Calculated properties

Q: What does DFT (PBEsol) give for ilmenite-type GeMnO$_{3}$ (remark: not the ground state)?
A: The highest spin moment of any atom is 4.439 μ_B.
In experiments on it, the ordered moment is 4.6 μB (for Mn, 4.2 K, time-of-flight neutron powder diffraction).

Task: estimate the DFT-LDA result for RuHfSr$_{2}$O$_{6}$ (I4/m) (remark: doubtful).
Answer: highest spin moment of any atom 1.343 μ_B

Task: estimate the PBE+U result for Hg$_{2}$EuBaS$_{4}$ (Pmc2$_{1}$).
Answer: highest spin moment of any atom 6.740 μ_B

Q: What does DFT (PBEsol) give for cubic GaMo$_{4}$Se$_{8}$ (under biaxial strain of +0.5% in the (111) plane) (remark: doubtful: the cells may differ in a second way, such as a distortion that only some of them made, so their differences needn't come from the stated change)?
A: The highest spin moment of any atom is 0.167 μ_B, the E(ε) − E(0) is -2.839 meV atom⁻¹ and the mean in-plane stress σ$_{∥}$ (positive = tensile) is -0.204 GPa.

Q: What does PBE+U give for AuV$_{4}$O$_{10}$ (C2/m)?
A: The highest spin moment of any atom is 0.990 μ_B.

Task: estimate the DFT-LDA result for MnCaO$_{3}$ (Pnma) (remark: not the ground state).
Answer: highest spin moment of any atom 2.540 μ_B and energy per atom referenced to the P63/mmc structure -108.3 meV atom⁻¹
Experimentally, MnCaO3 (Pnma) has an ordered moment of 2.6 μB (for Mn).

Task: estimate the PBE+U result for CsCdMnF6 (Imma).
Answer: highest spin moment of any atom 3.810 μ_B

Q: What does PBE+U give for AuCr$_{2}$O$_{4}$ (Fd$\bar{3}$m)?
A: The highest spin moment of any atom is 2.960 μ_B.

Task: estimate the DFT (PBE) result for Fe$_{3}$Cr (R$\bar{3}$m) (remark: not the ground state; doubtful).
Answer: highest spin moment of any atom 1.620 μ_B

Q: What does PBE+U give for CoRb$_{2}$Ge$_{2}$O$_{6}$ (C222$_{1}$)?
A: The highest spin moment of any atom is 2.690 μ_B.

Task: estimate the PBE+U result for Fe$_{4}$SiO$_{8}$ (P$\bar{1}$).
Answer: highest spin moment of any atom 4.300 μ_B

Task: estimate the PBE+U result for Ag$_{7}$Rh$_{3}$Eu$_{2}$ (P2/m).
Answer: highest spin moment of any atom 6.730 μ_B

Q: What does PBE+U give for Fe$_{3}$InO$_{6}$ (C2/m)?
A: The highest spin moment of any atom is 4.280 μ_B.

Q: What does r2SCAN meta-GGA give for FeCrGaO4 (Imma)?
A: The highest spin moment of any atom is 3.590 μ_B.

Q: What does DFT (PBE) give for VTiO$_{4}$ (Cm) (+2.4% (010) biaxial strain, out-of-plane dimension fixed)?
A: The highest spin moment of any atom is 0.732 μ_B and the mean in-plane stress σ$_{∥}$ (positive = tensile) is 8.025 GPa.

Task: estimate the PBE+U result for NiNaKF$_{5}$ (C2/m).
Answer: highest spin moment of any atom 2.300 μ_B

Q: What does DFT (PBE) give for a sheet of Ge2MoCrTe6 (+2% uniaxial strain in its plane, at right angles to a shortest lattice vector)?
A: The highest spin moment of any atom is 2.936 μ_B, the E(ε) − E(0) is 2.395 meV atom⁻¹ and the σ$_{2D}$ (uniaxial, tensile positive) is 0.976 N/m.

Task: estimate the DFT (PBE) result for MoK$_{3}$Br$_{6}$ (Fm$\bar{3}$m) (in the K$_{3}$MoCl$_{6}$ lattice).
Answer: highest spin moment of any atom 2.477 μ_B

Q: What does DFT (PBE) give for Mn$_{5}$MgS$_{3}$Se$_{3}$ (P3m1) (under biaxial strain of +3% in the (10$\bar{1}$0) plane)?
A: The highest spin moment of any atom is 4.413 μ_B, the E(ε) − E(0) is 9.146 meV atom⁻¹ and the mean in-plane stress σ$_{∥}$ (positive = tensile) is 2.089 GPa.

Q: What does r2SCAN meta-GGA give for ErNi4Ag (F-43m) (-0.5% biaxial strain in the (001) plane)?
A: The highest spin moment of any atom is 2.857 μ_B and the mean in-plane stress σ$_{∥}$ (positive = tensile) is -1.185 GPa.

Task: estimate the MS2 result for MnTe (R-3m).
Answer: highest spin moment of any atom 4.201 μ_B
Experiment gives MnTe (NiAs type, P63/mmc) an ordered moment of 5 μB (for Mn).

Q: What does PBE+U give for NiIr$_{2}$Sr$_{3}$O$_{9}$ (P6$_{3}$/mmc)?
A: The highest spin moment of any atom is 1.790 μ_B.

Q: What does HSE06 hybrid DFT give for NiP$_{2}$O$_{6}$ (P$\bar{1}$)?
A: The highest spin moment of any atom is 1.726 μ_B.

Task: estimate the vdW-DF-cx result for NiPS$_{3}$ (C2/m) (under biaxial strain of +1% in the (001) plane).
Answer: highest spin moment of any atom 1.016 μ_B
In the lab, unstrained NiPS3 (monoclinic layered honeycomb, C2/m) shows an ordered moment of 1.05 μB (for Ni, quoted from earlier experiment).